- BeCd3S2Se2 (#156), (11-20) in-plane biaxial strain of +0.5%: GLLB-SC directional harmonic mean hole mass ⟨1/m_h*⟩⁻¹ 0.482 m_0
- KCaPbNbO6 (#216): revPBE (remark: doubtful) directional harmonic mean hole mass ⟨1/m_h*⟩⁻¹ 1.532 m_0
- MoCoAl10 (#148): TPSS mean atomic volume 15 Å3/atom
- DyFePt4 (#187): PET-OMat-S (machine-learned potential) (remark: without LO-TO splitting) maximum zone-center phonon frequency (no LO-TO splitting) 229 cm⁻¹
- TiV2NbO8 (Cmmm), -0.5% biaxial strain in the (001) plane: GGA-PBEsol largest V–ligand distance in the first coordination shell 1.975 Å, perpendicular strain ε_⊥ along the (001) normal 0.366 %
- In3GaS4, sheet, -0.5% biaxial strain in its plane: PBE+D3 (remark: doubtful) ionization potential (IP) 6.4 eV
- Sc2TaNbO8 (#82), -3% biaxial strain in (001), no Poisson relaxation: GGA-PBEsol average electron effective mass 3.29 m_0
- ZrPdAuIn (#99): PET-OMat-S (machine-learned potential) softest optical mode frequency at q = 0 (negative if unstable) 60.92 cm⁻¹
- B2NP (#187): SevenNet-l3i5+D3(BJ) (machine-learned potential) (remark: doubtful: it relaxed to a cell whose proportions differ from the given one's by over 8%) softest optical mode frequency at q = 0 (negative if unstable) -358.8 cm⁻¹
- zinc-blende MgO, lattice parameters set to ZnO values: DFT-LDA G_VRH 46.40 GPa, E_VRH 125.3 GPa, elastic constant C11 164.4 GPa, elastic constant C12 127.0 GPa, elastic constant C44 83.83 GPa; vs lab value: unstrained MgO (Fm-3m): shear modulus = 128 GPa (recommended reference value G0, fully dense), Young's modulus = 310 GPa (ceramic, 298 K)
- SiO2 (#5), uniaxial strain ε = -3% along [010]: optB88-vdW mean atomic volume 17 Å3/atom; vs lab value: unstrained SiO2 (P3221): volume = 12.57 Å³/atom (diffraction)
- K2Zn3N2Te (#191), pressurized to 0.5 GPa: DFT-LDA mean atomic volume 23 Å3/atom
- HfTi3O8 (#21), (100) in-plane biaxial strain of -3%: GFN1-xTB (tight binding) mean atomic volume 10 Å3/atom
- ScGaN2 (P3m1), +2% biaxial strain in the (11-20) plane, other dimensions held: GGA-PBE average nearest-neighbor distance ⟨d_NN⟩ 2.030 Å, shortest N–neighbor distance in the first coordination shell 1.991 Å, largest N–ligand distance in the first coordination shell 2.182 Å
- Cd4Pb2S5Te (#156): GGA-PBE calculated energy gap 0.9 eV
- rock-salt BaTe (#225): r²SCAN crystal density 4.997 g/cm³, average nearest-neighbor distance ⟨d_NN⟩ 3.531 Å, lattice parameter a 7.062 Å, ⟨d_NN⟩ (Te site, 6-fold coordination) 3.531 Å; vs lab value: density = 5.13 g/cm³ (298 K), a = 6.99 Å (powder, X-ray diffraction)